crystal & space group & expt. & functional & result \\
\hline
S1 Se1 Tl1 & C2 & - & r2SCAN+rVV10 & electron effective mass m* 0.33 m₀ \\
Fe2 I8 Mg1 & C2/m & - & r2SCAN+U+rVV10 & principal EFG component V_zz at the Mg site 0.46 ×10²¹ V/m²; asymmetry parameter of the electric field gradient at Mg 0.14; Mg quadrupolar coupling magnitude 2.19 MHz; highest nuclear quadrupole resonance frequency of magnesium 0.656 MHz; principal EFG component V_zz at the Fe site -3.37 ×10²¹ V/m²; asymmetry parameter of the electric field gradient at Fe 0.62 \\
Ni1 O13 Te6 & R3̄ & volume = 14.03 Å³/atom (298 K, diffraction) & r2SCAN+U & atomic volume 14 Å3/atom \\
Bi1 O10 V5 & C2/m & - & HSE06 hybrid DFT & computed E_gap with SO coupling 0.93 eV \\
YAu2Ga2 & P4/nmm & - & r2SCAN meta-GGA & computed VBM–CBM gap 0.0 eV \\
Au1 La1 O2 & R3̄m & - & r2SCAN shifted to the HSE06 gap & ordinary refractive index at 589 nm 2.25; index of refraction along c at a wavelength of 589 nm 2.18 \\
Pt5 S6 Tl2 & P2₁/c & - & r2SCAN meta-GGA & shear elastic modulus 23.4 GPa; Young's modulus of elasticity 63.4 GPa; negative ratio of transverse to axial strain 0.35; density ρ 9.58 g cm⁻³; bulk modulus under hydrostatic loading 71.0 GPa; universal elastic anisotropy (A_U) 1.6 \\
C₁₂H₂₀N₂O₂ & P1̄ & - & r2SCAN + SOC & valence-band spin splitting 0.00 meV; valence-band linear Rashba/Dresselhaus spin-splitting coefficient 0.00 eV Å; conduction-band spin splitting 0.00 meV; conduction band spin splitting parameter α_c 0.00 eV Å \\
Cr1 Ge1 Ir1 Mn1 & F4̄3m & - & r2SCAN meta-GGA & average Bader volume of Cr 10.9 Å³; average Bader volume of Mn 10.4 Å³; average Bader volume of Ir 19.7 Å³; average Bader volume of Ge 13.8 Å³ \\
La1 Mg1 Zn17 & R3m & - & r2SCAN meta-GGA & CIE L* 89; colour parameter a* -1; CIE 1976 b* coordinate -1; C* (CIELAB color) 1 \\
Ca1 Ce2 Rb3 Se6 & C2/m & - & r2SCAN+rVV10 & atomic volume 32 Å3/atom \\
Ba1 Ho2 S4 & Pnma & - & r2SCAN+rVV10 & atomic volume 25 Å3/atom \\
Ta2VMn3 & P63/mmc & - & r2SCAN meta-GGA & D(E_F) 0.85 per eV per atom \\
Be1 Te2 Zn1 & Cm & - & r2SCAN+rVV10 & atomic volume 25 Å3/atom \\
cryolite (sodium hexafluoroaluminate) & - & - & r2SCAN meta-GGA & Pugh ratio (K/G) 1.81; P-wave velocity V_P 5.79 km/s; v_t 3.26 km/s; average elastic wave velocity v_m 3.63 km/s; Debye temperature 478 K; κ_L,min 1.3 W m-1 K-1 \\
Ca1 Ge1 Si1 & R3̄m & - & r2SCAN meta-GGA & daylight transmission at 10 nm thickness 27 %; width of the energy range where the principal components of Re ε differ in sign 0.10 eV; average imaginary part of the interband relative permittivity (800–2500 nm) 1.7 \\